DFT results

CuO (P42/mmc) / DFT (PBEsol) / lattice parameter a 2.897 Å / unit-cell edge length c 5.103 Å / crystal density 6.167 g/cc / mean nearest-neighbour distance 1.930 Å / shortest center-to-vertex distance in the Cu coordination polyhedron 1.930 Å / maximum first-shell Cu–neighbour separation r_max 1.930 Å; vs experimental value: CuO (monoclinic, C2/c): density = 6.4 g/cm³ (298 K)
cubic HfOS (hafnium oxysulfide) (P213), (001) biaxial strain, ε = +1.5% / DFT (PBEsol) / harmonic average of the effective mass of holes over crystal directions 0.600 m_0 / E_strained − E_unstrained 4.655 meV per atom / direction-averaged in-plane stress σ_ip (positive for tension) 3.444 GPa
wurtzite boron monophosphide (P63mc) / PBE+D3(BJ) / enthalpy of formation -0.46 eV per atom; vs experimental value: BP (cubic, F-43m): formation enthalpy = -29 kcal/mol (295 K, from violet phosphorus)
trigonal LiPO2 (P3m1) / HSE06@PBE / calculated E_g (direct) 3.038 eV
cubic SnTe2 (tin ditelluride) (Fd-3m) / DFT (PBEsol) / average volume per atom 30.4 Å3/atom
triclinic PdCuNa4F8 (P-1), (100) biaxial strain, ε = +1.6% / DFT (r2SCAN) / max. atomic spin moment m_s 0.764 Bohr magnetons
RuCoSi2Sb2 (R3m), +0.5% biaxial strain in the (0001) plane / DFT (PBEsol) / density of electronic states g(E) within roughly 0.2 eV on either side of the Fermi level 0.317 states/eV per atom / E_strained − E_unstrained 0.274 meV per atom / direction-averaged in-plane stress σ_ip (positive for tension) 0.464 GPa
Th3Si2 (P4/mbm) / SevenNet-l3i5 (machine-learned potential) / average volume per atom 25.6 Å3/atom; vs experimental value: volume = 25.50 Å³/atom (diffraction)
rock salt yttrium monobismuthide (Fm-3m) / PW91 / bulk modulus B_0 55 GPa
orthorhombic Cd5Th3 (Cmcm) / DFT (PBEsol) (remark: without LO-TO splitting) / highest phonon wavenumber at q = 0 (without LO–TO splitting) 146 cm⁻¹
tetragonal Al2Ga4P3Sb3 (P-4m2) / SevenNet-0 (machine-learned potential) / min. optical phonon freq. at Γ (imag. as negative) 38.84 cm⁻¹
Ag2PdSn (P4/nmm) / DFT (PBEsol) / crystal density 10.57 g/cc / mean nearest-neighbour distance 2.790 Å / lattice parameter a 4.334 Å / unit-cell edge length c 7.372 Å / average distance from the Pd site to its 12 nearest neighbors 2.878 Å
orthorhombic CGeSi4 (Imm2) / WC / density of electronic states g(E) within roughly 0.2 eV on either side of the Fermi level 0.071 states/eV per atom
tetragonal C5SiN8 (I-4) / PET-OMat-S (machine-learned potential) / bulk modulus B_0 345 GPa
BaCu2SnSe4 (Ama2), -1% biaxial strain in the (001) plane / DFT (PBE) / electron effective mass m* 0.12 m_0
Y2GaIn2As (Amm2), at 1.5 GPa / DFT (LDA) / density of electronic states g(E) within roughly 0.2 eV on either side of the Fermi level 0.362 states/eV per atom